Computed values

crystal	symmetry	case	expt.	method	remark	result
CaTaO3	P4/mbm	-	-	PBEsol	-	c33 464.1 GPa; c44 49.94 GPa; max. Γ phonon freq. (computed cell) 705.2 cm-1; isotropic Poisson ratio (VRH) 0.310; aggregate compressional wave velocity VP 6.263 km/s; speed of sound (shear waves, polycrystal) 3.285 km/s
Al2WO6	P-31m	at 7.5 GPa	-	LDA	-	calculated VBM–CBM gap 2.4 eV
HfSe2Br2	P-1	-	-	rVV10	-	bulk modulus K 26 GPa
HfIn3N4	Pm-3m	+1.6% biaxial strain in the (110) plane, other dimensions held	-	LDA	-	calculated VBM–CBM gap 0.0 eV
MgSrPdAg	R3m	-	-	WC	-	density of states within about 0.2 eV of the Fermi energy 0.373 states/eV per atom; average Fermi velocity 7.831 10⁵ m/s
ZnHfO3	R3c	-	-	DSH	-	calculated VBM–CBM gap 6.5 eV
Sn2Cd3STe4	R3m	-	-	PBEsol	doubtful: the gap is so narrow that the bands may be inverted	me* 0.18 m_0
Cs4NaLi3Se4	I-42m	-	-	PET-OMAD-S+D3(BJ) (machine-learned potential)	-	speed of sound (shear waves, polycrystal) 1.758 km/s; Debye temperature from elastic constants 193.8 K
HgCd3STe3	P3m1	-	-	r2SCAN+rVV10	doubtful: the gap is so narrow that the bands may be inverted	directionally averaged hole effective mass (harmonic mean) 0.112 m_0
InGa3As2Sb2	R3m	on the lattice of InAl3As2Sb2	-	LDA	-	density of states within about 0.2 eV of the Fermi energy 0.034 states/eV per atom
VMnGa	I4mm	-0.75% uniaxial strain along [001]	-	PET-OMat-S (machine-learned potential)	without LO-TO splitting	highest Γ-point phonon frequency 313 cm-1
ZrAgPdAu	Pmmm	-	-	r2SCAN	-	density of states within about 0.2 eV of the Fermi energy 0.651 states/eV per atom; average Fermi velocity 4.647 10⁵ m/s
Mo2IrRh	P4/mmm	+0.8% biaxial strain in the (001) plane	-	MS2	-	volume per atom 15 Å3/atom
Br4I3Cl	Imm2	-	-	LDA	-	volume per atom 31 Å3/atom
In3B2NP4	R3m	-	-	r2SCAN	-	ρ 4.720 g cm⁻³; avg. NN distance rNN 2.106 Å; cell parameter a 3.636 Å; unit-cell parameter c 46.46 Å; d_avg (In site to first-shell neighbours) 2.325 Å
Sc2AgGa	Fm-3m	-	-	AM05	-	density of states within about 0.2 eV of the Fermi energy 0.867 states/eV per atom; average Fermi velocity 2.502 10⁵ m/s
Ga2Al2As2PSb	P2	-	-	LDA	-	bulk modulus K 72 GPa
Ca2AuZn2	Immm	-	-	vdW-DF-cx	-	calculated VBM–CBM gap 0.0 eV
Nb3Pd2	I4/mmm	+3% biaxial strain in the (001) plane	-	HSEsol	-	calculated VBM–CBM gap 0.0 eV
Zr2AuZn	Pmm2	-	-	PBEsol	without LO-TO splitting	highest Γ-point phonon frequency 206 cm-1
Cd2Ge2BiAs3	C2	-	-	r2SCAN+rVV10	-	formation energy 0.0 eV/atom
Ba2Au	Cmce	-	-	r2SCAN	-	volume per atom 51 Å3/atom
In4GaSb5	R3m	-	-	PET-MAD-S 1.6 (machine-learned potential)	-	c44 20.11 GPa; isotropic Poisson ratio (VRH) 0.283; empirical-model Hv 3.391 GPa; aggregate compressional wave velocity VP 3.643 km/s; speed of sound (shear waves, polycrystal) 2.005 km/s; Debye temperature from elastic constants 205.7 K
TiTa2Al2	P4/mbm	-	-	HSE06	-	lowest zone-center optical phonon frequency (negative if imaginary) 98.96 cm-1
WB2	Pmmn	-	-	rev-vdW-DF2	-	formation energy -0.4 eV/atom
AsSb3Se4Te2	Pm	-	-	r2SCAN+D3(BJ)	-	lowest zone-center optical phonon frequency (negative if imaginary) -37.93 cm-1
TiNb3C2	P3m1	-	-	PBEsol	-	formation energy -0.6 eV/atom
Hf3NbRh2	P4/mmm	-	-	vdW-DF2	-	density of states within about 0.2 eV of the Fermi energy 0.791 states/eV per atom
BaAg2As2	I4/mmm	on the lattice of BaAg2Si2	-	PBEsol	-	density of states within about 0.2 eV of the Fermi energy 0.340 states/eV per atom
TiTa2C3	C2/m	-	-	optB88-vdW	-	density of states within about 0.4 eV of the Fermi energy 0.310 states/eV per atom
chalcopyrite silver gallium selenide	-	-	highest zone-centre phonon = 254.8 cm⁻¹ (Raman scattering)	PBEsol	without LO-TO splitting	highest Γ-point phonon frequency 237 cm-1
MnFe2Ni	I4/mmm	+1% biaxial strain in the (001) plane	-	MEAM (force field)	-	lowest zone-center optical phonon frequency (negative if imaginary) 170.4 cm-1